Simulation summary

With PBE, we obtain for LuYCo₈C₈ (space group P-4m2) a net magnetization of 0.00 μB per atom.

With LDA (VWN), we obtain for SnO (space group Pmn2₁) a calculated min. direct gap of 2.071 eV. Experimentally, SnO (P4/nmm) has a smallest direct gap of 2.27 eV.

With PBEsol, we obtain for MnP-type FeAs (space group Pnma) (+0.8% biaxial strain in the (001) plane) a net magnetization of 0.00 μB per atom.

Calculations on V2SnO5 (space group Cmc21) with PBE+U yield a mean atomic volume of 11.4 Å3/atom.

With PBE, we obtain for Pd an elastic modulus C11 of 247.2 GPa, an elastic modulus C12 of 106.2 GPa, an elastic modulus C13 of 154.3 GPa and an elastic modulus C33 of 194.8 GPa. Measurements on Pd (Fm-3m) find a C11 of 234.1 GPa (0 K, low-temperature limit) and a C12 of 173 GPa (fcc).

With PBEsol, we obtain for Hf₂VRh (space group I4₁/amd) (remark: doubtful) a relative energy vs. the P4/mmm ordering with 33% heteroatomic pairs of 6.278 meV atom⁻¹.

With MACE-MPA-0 (machine-learned potential), we obtain for CrNi6Al (space group P4/mmm) (remark: without LO-TO splitting) a highest-frequency Γ mode without LO–TO splitting of 306 cm-1.

Calculations on wurtzite ZnSe with PBE0 yield a calculated min. direct gap of 2.968 eV. In the lab, it shows a band gap of 2.8 eV (wurtzite, 0 K, direct).

Calculations on In₂PAs (space group P-4m2) (+4.5% uniaxial strain along [001]) with GFN1-xTB (tight binding) yield a lowest optical phonon frequency at Γ (imaginary shown as negative) of 37.94 cm-1.

Calculations on a two-dimensional structure of TiSnS₂Se₂ with PBEsol+SOC yield an electronic DOS g(EF) of 0.194 states/eV per atom.

Calculations on Zn₂SeTe (space group P2) with Stillinger-Weber (force field) (remark: doubtful: it relaxed to a cell whose proportions differ from the given one's by over 8%; without LO-TO splitting) yield a highest-frequency Γ mode without LO–TO splitting of 293 cm-1.

With PBEsol, we obtain for NaCl-type YSe (-3% biaxial strain in the (001) plane, other dimensions held) a calculated VBM–CBM gap of 0.00 eV. Experiment gives unstrained YSe (Fm-3m) a band gap of 0 eV (a metal, no gap).

Calculations on KLiWCl6 (space group F-43m) with WC yield a DOS near EF (about ±0.2 eV) of 0.958 states/eV per atom.

With PBE, we obtain for Ti₄MoC₅ (space group R-3m) (+1.5% uniaxial strain along [0001], other dimensions held) a DOS near EF (about ±0.2 eV) of 0.245 states/eV per atom, a strain energy Es of 3.420 meV atom⁻¹ and a tension-positive uniaxial stress of 7.394 GPa.

With PET-OMat-S (machine-learned potential), we obtain for HgZnTe₂ (space group P-4m2) (-1.5% uniaxial strain along [001]) a lowest optical phonon frequency at Γ (imaginary shown as negative) of 31.64 cm-1.

Calculations on Sn₂GeC (space group P-4m2) (+2% biaxial strain in the (001) plane) with r2SCAN (remark: doubtful) yield a DOS near EF (about ±0.2 eV) of 0.084 states/eV per atom.